First-principles data

| Compound | Space group | System | Method | Result | lab value |
|---|---|---|---|---|---|
| ZrSe3 | P21/m | - | rVV10 | a-axis length 5.500 Å; lattice constant b 3.804 Å; c 9.555 Å | a = 5.411, b = 3.749, c = 9.44 Å (on the paper's own axes) |
| SrBeAsH | P4/nmm | - | r2SCAN meta-GGA | a-axis length 3.908 Å; c 8.943 Å | - |
| ordered Mg₀.₂₅Cd₀.₇₅Te | P4̄3m | Ga-on-Cd substitution, 1 of 12 replaced | r2SCAN meta-GGA | a-axis length 6.535 Å; change in average atomic volume 0.054 % | - |
| CaYZn₁₀ | Pmmm | Hg-on-Zn substitution (site 2 of 5), 1 of 20 replaced | r2SCAN meta-GGA | a-axis length 4.177 Å; lattice constant b 5.276 Å; c 9.380 Å; average nearest-neighbor distance at the 8-coordinate dopant site 2.756 Å; change in average atomic volume 2.214 % | - |
| barium nickelate | P6₃mc | Ti-on-Ba substitution, 1 of 6 replaced | GGA-PBEsol | a-axis length 5.554 Å; c 4.880 Å; average nearest-neighbor distance at the 18-coordinate dopant site 3.037 Å; change in average atomic volume 0.717 % | - |
| ordered TiTa₀.₅Nb₀.₅Co₆ | P4/mmm | Ag-on-Ti substitution, 1 of 4 replaced | GGA-PBEsol | a-axis length 7.177 Å; c 3.586 Å; average nearest-neighbor distance at the 12-coordinate dopant site 2.543 Å; change in average atomic volume 2.491 % | - |
| ZrSi₂O₆ | C2/c | Ge-on-Si substitution, 1 of 8 replaced | r2SCAN meta-GGA | a-axis length 9.934 Å; lattice constant b 9.222 Å; c 5.409 Å; average nearest-neighbor distance at the 4-coordinate dopant site 1.737 Å; change in average atomic volume 1.213 % | - |
| Cu2GeTe3 | Cm | As substituting for Ge, 1 in 5 | r2SCAN meta-GGA | a-axis length 7.330 Å; lattice constant b 12.62 Å; c 4.340 Å; average nearest-neighbor distance at the 4-coordinate dopant site 2.755 Å; change in average atomic volume 0.428 % | - |
| TaPd₂ | Immm | Cr-on-Pd substitution, 1 of 18 replaced | r2SCAN meta-GGA | a-axis length 2.860 Å; lattice constant b 3.868 Å; c 8.445 Å; average nearest-neighbor distance at the 12-coordinate dopant site 2.801 Å; change in average atomic volume 0.219 % | - |
| MgCd2Se3 | C2/m | Bi substituting for Se (next to 5 Cd and 1 Mg), 1 in 18 | r2SCAN meta-GGA | a-axis length 13.32 Å; lattice constant b 3.975 Å; c 11.34 Å; average nearest-neighbor distance at the 6-coordinate dopant site 2.967 Å; change in average atomic volume 2.090 % | - |
| HfFeRhIn | F-43m | - | r2SCAN meta-GGA | a-axis length 6.317 Å | - |
| ordered Mg₀.₅Zn₀.₅Ga₂O₄ | C2/m | - | r2SCAN meta-GGA | a-axis length 10.12 Å; lattice constant b 5.918 Å; c 5.808 Å | - |
| Ga₅AlPSb₅ | P1 | Se-on-Sb substitution (site 5 of 5), 1 of 10 replaced | r2SCAN meta-GGA | a-axis length 4.268 Å; lattice constant b 7.375 Å; c 11.24 Å; average nearest-neighbor distance at the 4-coordinate dopant site 2.608 Å; change in average atomic volume -0.640 % | - |
| FeSi-type PtAl | - | Pd-on-Al substitution, 1 of 16 replaced | r2SCAN meta-GGA | a-axis length 4.890 Å; average nearest-neighbor distance at the 7-coordinate dopant site 2.739 Å; change in average atomic volume 0.745 % | - |
| YbNi₂Si₂ | I4/mmm | Ag-on-Ni substitution, 1 of 10 replaced | r2SCAN meta-GGA | a-axis length 3.955 Å; c 9.602 Å; average nearest-neighbor distance at the 4-coordinate dopant site 2.456 Å; change in average atomic volume 2.454 % | - |
| Ba₂AgGa₃ | Fmmm | Rb-on-Ba substitution (next to 2 Ag and 10 Ga), 1 of 8 replaced | r2SCAN meta-GGA | a-axis length 9.072 Å; lattice constant b 9.945 Å; c 15.66 Å; average nearest-neighbor distance at the 12-coordinate dopant site 3.635 Å; change in average atomic volume 0.656 % | - |
| MgPbF₆ | R3̄ | - | r2SCAN meta-GGA | a-axis length 5.184 Å; c 14.17 Å | a = 5.25, c = 13.96 Å |
| hexagonal close-packed nickel | - | substitutional Cu dopant, 1 of 36 replaced | r2SCAN meta-GGA | a-axis length 2.445 Å; c 4.074 Å; average nearest-neighbor distance at the 12-coordinate dopant site 2.474 Å; change in average atomic volume 0.211 % | - |
| IrNiGe2 | Pmc21 | - | r2SCAN meta-GGA | a-axis length 3.527 Å; lattice constant b 6.022 Å; c 5.453 Å; volumetric mass density 11.36 g/cc; mean NN distance 2.390 Å; minimum atomic pair distance r_min 2.359 Å | - |
| Zr17ZnO18 | R3 | - | r2SCAN meta-GGA | a-axis length 9.171 Å; c 19.10 Å | - |
| RbAgO₂ | Pmmm | N-on-O substitution, 1 of 16 replaced | HSE06 hybrid DFT | a-axis length 3.034 Å; lattice constant b 3.860 Å; c 6.060 Å; average nearest-neighbor distance at the 2-coordinate dopant site 1.996 Å; change in average atomic volume 0.470 % | - |
| Cs2RhBr5 | P4/mmm | - | GGA-PBEsol | a-axis length 7.490 Å; c 5.096 Å; volumetric mass density 4.463 g/cc; mean NN distance 2.785 Å; mean Rh–neighbor distance (6 nearest neighbors) 2.499 Å | - |
| ScHf5N5 | P-1 | O substituting for N (site 2 of 3), 1 in 15 | r2SCAN meta-GGA | a-axis length 4.546 Å; lattice constant b 5.531 Å; c 6.355 Å; average nearest-neighbor distance at the 6-coordinate dopant site 2.301 Å; change in average atomic volume -0.060 % | - |
| BaAuGe | P2₁3 | - | r2SCAN meta-GGA | a-axis length 6.940 Å | - |